Simulation summary

rVV10 predicts that a sheet of Bi4Sb2STe8 (C2/m) (1 layer) has an electron affinity of 4.68 eV.
PBEsol+D3(BJ) predicts that tetragonal In2AlSb3(100) surface (I-4m2) (slab thickness = 9.1 Å) has a calculated band gap of 0.80 eV.
PBEsol gives Zn4SeS3 (P-43m) (remark: doubtful: it includes the strain energy of another functional's geometry) an energy of mixing from ZnS and ZnSe in the F-43m structure of 7.694 meV/atom.
LDA gives fcc aluminum a lattice constant a of 3.995 Å, a density of 2.810 g/cm³, a mean distance to the nearest neighbour of 2.825 Å and a mean distance from Al to its 12 nearest neighbours of 2.825 Å. As measured, it has a = 4.04 Å (fcc, 298 K) and a density of 2.71 g/cm³ (fcc).
MACE-MPA-0 (machine-learned potential) predicts that 2H delafossite cuprous aluminate(11-20) surface (slab thickness = 4.3 Å) has a surface energy of 1.38 J/m2.
LDA gives β-elemental mercury(110) surface (slab thickness = 13.4 Å) a density of states within about 0.2 eV of the Fermi level of 0.230 states/eV per atom.
PBEsol gives rock-salt titanium mononitride(110) surface (slab thickness = 5.9 Å) a density of states within about 0.2 eV of the Fermi level of 0.479 states/eV per atom.
SevenNet-0 (machine-learned potential) predicts that tetragonal YVRu2 (P4/mmm) has a formation energy of -0.29 eV/atom.
rVV10 gives trigonal GeBi4Te7 (P-3m1) a lattice constant a of 4.459 Å and a lattice constant c of 24.24 Å. Measurements on it find a = 4.348, c = 23.92 Å.
PBE predicts that LiNbO3-type lithium osmate(11-20) surface (slab thickness = 10.1 Å) has a density of states within about 0.2 eV of the Fermi level of 0.453 states/eV per atom.
optB88-vdW gives monoclinic hafnia(001) surface (slab thickness = 10.3 Å) an electron affinity of 3.62 eV. In the lab, HfO2 (phase not stated) shows an electron affinity of 2.7 eV.
r2SCAN gives Mg substituting for Sc in ScOs2 (P63/mmc) (1 in 12) a substitution energy of 1.49 eV.
HSE06@PBE gives claudetite (As2O3) (P21/c) a calculated smallest direct gap of 5.083 eV. As measured, it has a band gap of 4.0 eV (monoclinic).
r2SCAN gives the (111) surface of Cr (Im-3m) (7.3 Å film) a mean distance to the nearest neighbour of 2.282 Å, a distance between the film's outermost nuclei of 6.037 Å and a shortest distance between two atoms of 2.165 Å.
PBEsol predicts that a neutral vacant N site (Va(N)) in tetragonal HfZrCN (P4/mmm) (32-atom supercell, elemental reference states) has a formation energy of 3.79 eV.
PBEsol predicts that Cd3HgTe4 (P-43m) has a shear modulus (Hill average) of 14.09 GPa, a Young's modulus (Hill average) of 37.97 GPa, an energy of mixing from HgTe and CdTe in the F-43m structure of 3.382 meV/atom, a Poisson's ratio (Hill average) of 0.348, a longitudinal speed of sound in a polycrystal of 3.081 km/s and a transverse speed of sound in a polycrystal of 1.489 km/s.